With r²SCAN+rVV10, we obtain for barium strontium beryllium oxide (Ba₂Sr₂BeO₅) (P1̄) a calculated least direct gap of 3.58 eV.
Calculations on chromium tungsten oxide (Cr₂W₂O₉) (Pmmn) with HSE06 yield a calculated least direct gap of 2.02 eV.
Calculations on Cr₂Se₂S (C2/c) with HSE06 yield a calculated least direct gap of 0.69 eV.
Calculations on NiSb₂S₄ (R3̄m) with r²SCAN+rVV10 yield a calculated least direct gap of 0.61 eV.
With HSE06, we obtain for potassium bismuth technetium oxide (KBiTc₂O₆) (Pmn2₁) a calculated least direct gap of 2.58 eV.
Calculations on silver scandium oxide (AgScO₂) (R3̄m) with HSE06 yield a calculated least direct gap of 3.87 eV and a calculated band gap with spin-orbit coupling of 2.76 eV. Experimentally, AgScO2 (R-3m) has an optical gap of 3.8 eV (powder, diffuse reflectance).
With r²SCAN+U, we obtain for Ni2MnGeO6 (Pna21) a calculated least direct gap of 1.88 eV.
Calculations on Y2FeS5 (P-1) with HSE06+D3 yield a calculated least direct gap of 0.73 eV and a density of 4.42 g/cm³.
With HSE06, we obtain for rocksalt cobaltous oxide a calculated least direct gap of 4.24 eV and a density of 6.48 g/cm³. When it is measured, the density is 6.39 g/cm³ (293 K).
Calculations on WO₃(N₂O₄) (P2₁) with r²SCAN+rVV10 yield a calculated least direct gap of 1.91 eV.
With HSE06, we obtain for YAl(BO₃)₂ (R3̄) a calculated least direct gap of 7.48 eV.
With HSE06, we obtain for magnesium beryllium selenide (MgBeSe₂) (I4̄2d) a calculated least direct gap of 3.65 eV.
Calculations on chlorine monofluoride (Cmc2₁) with HSE06 yield a calculated least direct gap of 3.91 eV.
Calculations on OsCl5 (P-1) with HSE06 yield a calculated least direct gap of 1.82 eV.
With r²SCAN+U, we obtain for GaCrVO4 (Imma) a calculated least direct gap of 0.76 eV.
Calculations on β-ferrous molybdate (C2/m) with r²SCAN+U yield a calculated least direct gap of 1.80 eV.